DFT results

vanadium(IV) sulfide (VS2) [P4_2/mnm, no. 136], (100)-oriented surface, 14.2 Å film | DFT-PBEsol | density of states within about 0.2 eV of the Fermi level: 0.799 states/eV per atom
corundum V2O3 [R-3c], (0001) surface, 9.5 Å film | DFT-PBEsol | density of states within about 0.2 eV of the Fermi level: 0.606 states/eV per atom | spin polarisation near the Fermi level: 28.81 %
Heusler Co2MnSi [Fm-3m], (110) surface, 7.9 Å film | DFT-PBEsol | density of states within about 0.2 eV of the Fermi level: 0.697 states/eV per atom | spin polarisation near the Fermi level: 17.98 % | largest spin moment on one atom: 3.248 μB
LaCoSi [P4/nmm, no. 129], (100)-oriented surface, 8.1 Å film | DFT-PBE | density of states within about 0.2 eV of the Fermi level: 0.592 states/eV per atom | largest spin moment on one atom: 0.000 μB
NbWC2 [P4/mmm, no. 123], (110)-oriented surface, 4.4 Å film | optB86b-vdW | density of states within about 0.2 eV of the Fermi level: 0.547 states/eV per atom
ordered W0.5Mo0.5Si2, slab cut parallel to the (010) plane, about 8 Å thick ({001} on the underlying tetragonal axes) | LDA (VWN) (remark: doubtful) | density of states within about 0.2 eV of the Fermi level: 0.494 states/eV per atom
C38-type manganese aluminum germanide | DFT-PBEsol | density of states within about 0.2 eV of the Fermi level: 0.607 states/eV per atom | spin polarisation near the Fermi level: -38.18 % | largest spin moment on one atom: 1.808 μB [experimental value: ordered moment = 1.4 μB (powder, for Mn, neutron diffraction)]
2H-metallic silver | WC | density of states within about 0.2 eV of the Fermi level: 0.290 states/eV per atom | mean Fermi velocity: 13.27 10⁵ m/s
LiCu2Cd [P6_3/mmc, no. 194], (10-10)-oriented surface, 11.0 Å film | DFT-PBE | density of states within about 0.2 eV of the Fermi level: 0.328 states/eV per atom
Cr2AlAs [P2_1, no. 4] | DFT-PBE (remark: doubtful) | density of states within about 0.2 eV of the Fermi level: 0.777 states/eV per atom | spin polarisation near the Fermi level: 12.26 % | largest spin moment on one atom: 1.797 μB
η-AuSn4 [Ccce], (001) surface, 13.3 Å film | DFT (LDA) | density of states within about 0.2 eV of the Fermi level: 0.571 states/eV per atom
K, (0001) film, about 8 Å thick | DFT-PBEsol | density of states within about 0.2 eV of the Fermi level: 0.764 states/eV per atom
CoPt, (11-20) film, about 8 Å thick ({110} on the underlying cubic axes), with Ir for the outermost Co | DFT-PBE | density of states within about 0.2 eV of the Fermi level: 1.288 states/eV per atom | spin polarisation near the Fermi level: -42.61 % | largest spin moment on one atom: 1.991 μB
CoNiSi2 [P21], (001) surface, 13.3 Å film | DFT-r2SCAN | density of states within about 0.2 eV of the Fermi level: 0.457 states/eV per atom
Cr2CN [P-3m1, no. 164], (0001)-oriented surface, 8.1 Å film | DFT-PBE | density of states within about 0.2 eV of the Fermi level: 0.686 states/eV per atom | largest spin moment on one atom: 0.000 μB
PdIr [R-3m, no. 166], (10-11)-oriented surface, 9.4 Å film | DFT-PBE | density of states within about 0.2 eV of the Fermi level: 1.317 states/eV per atom
Ni3In2Sb2 [C2/m, no. 12] | DFT-PBEsol | density of states within about 0.2 eV of the Fermi level: 0.420 states/eV per atom
hcp elemental lead [P6_3/mmc, no. 194], (0001)-oriented surface, 5.8 Å film | WC | density of states within about 0.2 eV of the Fermi level: 0.479 states/eV per atom
Zr4CN3 [C2/m], (010) surface, 8.1 Å film | DFT-PBEsol | density of states within about 0.2 eV of the Fermi level: 0.407 states/eV per atom
WGeSi [I4mm, no. 107], (100)-oriented surface, 6.5 Å film | DFT-PBEsol | density of states within about 0.2 eV of the Fermi level: 0.742 states/eV per atom
AgCu2AuSn2 [I4mm, no. 107] | PBE+D3(BJ) | density of states within about 0.2 eV of the Fermi level: 0.313 states/eV per atom
NbW2Mo [Cmm2, no. 35], (010)-oriented surface, 6.7 Å film | revPBE | density of states within about 0.2 eV of the Fermi level: 0.950 states/eV per atom
tetragonal CuZr2 | DFT (LDA) | density of states within about 0.2 eV of the Fermi level: 0.650 states/eV per atom | mean Fermi velocity: 3.930 10⁵ m/s
tantalum disulphide (TaS2) [R-3m, no. 166] | DFT (LDA) | density of states within about 0.2 eV of the Fermi level: 0.486 states/eV per atom | mean Fermi velocity: 5.332 10⁵ m/s
Ge3C [P-6m2, no. 187], (11-20)-oriented surface, 9.0 Å film | DFT-PBEsol | density of states within about 0.2 eV of the Fermi level: 0.140 states/eV per atom
B2 YRh [Pm-3m, no. 221], (110)-oriented surface, 7.2 Å film | DFT-PBE | density of states within about 0.2 eV of the Fermi level: 0.644 states/eV per atom
Nb4CoSi [P4/mcc, no. 124], (101)-oriented surface, 7.7 Å film | AM05 | density of states within about 0.2 eV of the Fermi level: 1.058 states/eV per atom
TaMoCN [P-6m2], (11-20) surface, 10.8 Å film | DFT-PBE | density of states within about 0.2 eV of the Fermi level: 0.455 states/eV per atom
CoNiB [Ima2, no. 46], (010)-oriented surface, 9.9 Å film | DFT-PBE (remark: doubtful: the run may have ended in a false, metastable or unconverged electronic or spin state) | density of states within about 0.2 eV of the Fermi level: 0.963 states/eV per atom | spin polarisation near the Fermi level: -19.65 % | largest spin moment on one atom: 1.392 μB
columbium (Nb) [Im-3m, no. 229] | DFT-r2SCAN | density of states within about 0.2 eV of the Fermi level: 1.459 states/eV per atom | mean Fermi velocity: 5.831 10⁵ m/s
TaSiC2 [P63mc], (10-10) surface, 5.6 Å film | DFT-PBE | density of states within about 0.2 eV of the Fermi level: 0.404 states/eV per atom
FeCo2, slab cut parallel to the (0001) plane, about 12 Å thick ({111} on the underlying cubic axes), with Pd for the outermost Co | DFT-PBE (remark: doubtful) | density of states within about 0.2 eV of the Fermi level: 0.843 states/eV per atom | spin polarisation near the Fermi level: -56.20 %